Calculated properties

PET-MAD-S 1.6 (machine-learned potential) run on ScAlO3 (space group R3c), (0001)-plane biaxial strain: -1.6% finished: energy relative to the unstrained cell = 8.112 meV/atom, mean in-plane stress, positive in tension = -8.376 GPa
LAK run on Ga2NP (space group P3m1), under 5 GPa finished: theoretical band gap = 0.00 eV
r2SCAN+rVV10 run on Ta2WCN2 (space group Pm), uniaxial strain ∥ [001]: +2.4% finished: density of states within about 0.2 eV of the Fermi level = 0.134 states/eV per atom
HSE06@PBE run on Hf2ZrS6 (space group C2/m), -0.5% biaxial strain in the (001) plane finished: theoretical smallest direct gap = 1.905 eV
r²SCAN run on BaSrTi2O6 (space group P4/mmm), at the lattice parameters of BaSrHf2O6 finished: theoretical band gap = 1.76 eV [experiment: Ba0.5Sr0.5TiO3 (alloy, Pm-3m): optical gap = 3.96 eV (film)]
r²SCAN run on PbSiCSn (space group Pmm2), at the lattice parameters of GeSiCSn finished: density of states within about 0.2 eV of the Fermi level = 0.231 states/eV per atom
HSE run on NaBiSn2O6 (space group P4mm) finished: theoretical smallest direct gap = 3.262 eV
GGA-PBE run on Zr3Si3N8 (space group P-6), (0001)-plane biaxial strain: -1.6% finished: strain normal to the (0001) plane = 0.835 %
PBE+D3 run on ordered Mg0.5Zn0.5O (space group P3m1), under biaxial strain of +1.5% in the (0001) plane, other dimensions fixed finished: energy relative to the unstrained cell = 3.711 meV/atom, mean in-plane stress, positive in tension = 4.123 GPa
rev-vdW-DF2 run on TiMoTe4 (space group C2/m), uniaxial strain ∥ [010]: +2% finished: lattice constant a = 27.92 Å, lattice constant b = 3.666 Å, lattice constant c = 6.301 Å, density = 6.909 g/cm³, mean distance to the nearest neighbour = 2.753 Å, shortest distance from Ti to its first shell of neighbours = 2.763 Å
MACE-MPA-0 (machine-learned potential) run on wurtzite MgS finished: bulk modulus = 55 GPa [experiment: MgS (Fm-3m): bulk modulus = 78.9 GPa (powder, high-pressure equation of state)]
PBE+D3(BJ) run on CdI2-type SnSe2, uniaxial strain ∥ [11-20]: +1.5% finished: volume = 25.7 Å³ per atom [experiment: unstrained SnSe2 (P-3m1): volume = 25.73 Å³/atom (diffraction)]